Simulation summary

Q: What does r2SCAN give for NaZnAs (P4/nmm, no. 129) ((001) plane strained biaxially by +2.25%, remaining dimensions unchanged) (remark: without LO-TO splitting)?
A: The highest Γ-point phonon frequency is 218 1/cm.

Q: What does HSE06 give for fluorite TiO2 (Fm-3m)?
A: The theoretical lowest direct band-gap energy E_dir is 3.363 eV.
When TiO2 (anatase, I41/amd) is measured, the smallest direct gap is 3.5 eV.

Task: estimate the r2SCAN result for rocksalt GaP (remark: doubtful: it includes the strain energy of another functional's geometry).
Answer: total energy per atom referenced to the zinc-blende (B3) structure 470.0 meV/atom

Task: estimate the LDA result for RuCoNiAl3 (P4mm) (on the lattice of RuIrNiAl3).
Answer: density of electronic states g(E) within roughly 0.2 eV on either side of the Fermi level 0.445 states/eV per atom and largest on-site spin moment 0.000 Bohr magnetons

Q: What does PBEsol give for AuCuSn2 (P-3m1, no. 164) (uniaxial ε_[0001] = -3.6%, ε_⊥ = 0)?
A: The softest optical mode frequency at q = 0 (negative if unstable) is 83.85 1/cm.

Task: estimate the LDA result for HfGeSi4N8 (R3m, no. 160) (under biaxial strain of -1% in the (10-10) plane).
Answer: m_h* (harmonic average over directions) 0.735 m0, E_strain 3.545 meV/atom and avg. in-plane stress (+ = tension) -5.982 GPa

Task: estimate the PBEsol result for BaSrHfTiO6 (Pmmm, no. 47) ([001] axis strained uniaxially by -0.75%).
Answer: volume per atom 13.1 Å^3/atom

Task: estimate the rev-vdW-DF2 result for ordered PbS0.5Se0.5 (Pmn2_1, no. 31).
Answer: volume per atom 27.9 Å^3/atom

Task: estimate the PBEsol result for Rb2Na2PBr (P4mm, no. 99) (remark: doubtful: it includes the strain energy of another functional's geometry).
Answer: E_form -0.76 eV atom⁻¹

Q: What does MACE-MPA-0 (machine-learned potential) give for Lu4TiO4Se4 (C2/m, no. 12)?
A: The volume per atom is 18.3 Å^3/atom.

Task: estimate the PBE result for HfSnTi2O8 (P2) (remark: doubtful).
Answer: effective mass of electrons 1.41 m0

Q: What does PBEsol give for ordered Ga0.75Al0.25As (P3m1, no. 156) ([0001] axis strained uniaxially by -0.75%)?
A: The length of lattice vector a is 4.017 angstrom, the cell parameter along the c axis is 13.11 angstrom, the calculated density is 4.858 g/cm3, the ⟨d_NN⟩ is 2.458 angstrom, the shortest Al nearest-neighbour distance is 2.453 angstrom and the distance from aluminum to the furthest atom in its first coordination sphere is 2.460 angstrom.

Task: estimate the MS2 result for ordered Cs0.5Li1.5S (P-3m1, no. 164).
Answer: volume per atom 32.7 Å^3/atom

Task: estimate the PET-MAD-S 1.6+D3(BJ) (machine-learned potential) result for ordered AlTe0.5Se0.5 (P-6m2, no. 187) (+1.5% shear, axes [11-20] and [0001]).
Answer: E_strain 0.149 meV/atom and τ 0.118 GPa

Task: estimate the PET-OMAD-S (machine-learned potential) result for Sn2Pb3Si3 (R3m, no. 160) (remark: without LO-TO splitting).
Answer: highest Γ-point phonon frequency 316 1/cm

Task: estimate the PBE+U result for Cs4PbNi3F12 (R-3m, no. 166).
Answer: E_form -2.69 eV atom⁻¹

Task: estimate the PBE result for Ni2GaAl (P4/mmm) (-1% biaxial strain in the (110) plane).
Answer: density of electronic states g(E) within roughly 0.2 eV on either side of the Fermi level 0.424 states/eV per atom, average band velocity magnitude at E_F 6.911 10⁵ m/s, E_strain 1.094 meV/atom and avg. in-plane stress (+ = tension) -1.328 GPa

Task: estimate the MACE-MPA-0+D3(BJ) (machine-learned potential) result for CuPt-ordered GaP0.5As0.5.
Answer: volume per atom 21.5 Å^3/atom

Q: What does LDA give for Pb2Cd2SeTe3 (Pmmm, no. 47) (remark: doubtful)?
A: The density of electronic states g(E) within roughly 0.2 eV on either side of the Fermi level is 0.212 states/eV per atom.

Task: estimate the SevenNet-l3i5+D3(BJ) (machine-learned potential) result for Ca2PbSnF8 (P4mm) (remark: without LO-TO splitting).
Answer: highest Γ-point phonon frequency 442 1/cm

Q: What does PBE give for hexagonal InGaO3 (P63/mmc) (+1.5% uniaxial strain along [0001])?
A: The E_strain is 1.636 meV/atom and the uniaxial stress (+ tensile, − compressive) is 3.010 GPa.

Q: What does vdW-DF2 give for cubic BaSnO3 (Pm-3m, no. 221) ([111] axis strained uniaxially by +1%)?
A: The volume per atom is 16.0 Å^3/atom.
Experiment gives unstrained BaSnO3 (Pm-3m) a volume of 13.87 Å³/atom (diffraction).

Task: estimate the PBEsol result for cubic KCdF3.
Answer: volume per atom 17.2 Å^3/atom
Experimentally, KCdF3 (Pnma) has a volume of 16.13 Å³/atom (diffraction).

Q: What does GFN1-xTB (tight binding) give for ordered Sn0.25Ge0.125Si0.625 (Cmm2, no. 35)?
A: The Debye temperature from elastic constants is 326.7 K.

Task: estimate the PBEsol result for FeCoNi (Imm2, no. 44) (uniaxial ε_[100] = +2%, ε_⊥ = 0).
Answer: net magnetic moment μ 1.60 μB/atom
As measured, unstrained Fe0.3333Co0.3333Ni0.3333 (alloy, Fm-3m) has a saturation moment per atom of 1.7 μB (5 K, SQUID magnetometry).

Q: What does PBEsol give for LaCu2 (P6/mmm, no. 191) (at 2 GPa)?
A: The softest optical mode frequency at q = 0 (negative if unstable) is 132.5 1/cm.

Q: What does SevenNet-0 (machine-learned potential) give for Lu2InGaO6 (P-6m2)?
A: The elastic modulus C44 is 75.51 GPa.

Q: What does MACE-MPA-0 (machine-learned potential) give for Pb2LaIrO6 (R-3, no. 148)?
A: The softest optical mode frequency at q = 0 (negative if unstable) is 47.86 1/cm.

Task: estimate the PBEsol result for La2NiSiO6 (P4/mmm, no. 123) (at 6 GPa).
Answer: theoretical electronic band gap 0.00 eV

Task: estimate the PBE+D3(BJ) result for SnMgSeTe (R3m, no. 160).
Answer: E_form -0.37 eV atom⁻¹

Task: estimate the LDA result for TaNbN2 (Pmm2).
Answer: volume per atom 10.5 Å^3/atom

Q: What does PBEsol give for ordered HgSe0.8Te0.2 (I-4m2, no. 119) (remark: without LO-TO splitting)?
A: The highest Γ-point phonon frequency is 163 1/cm.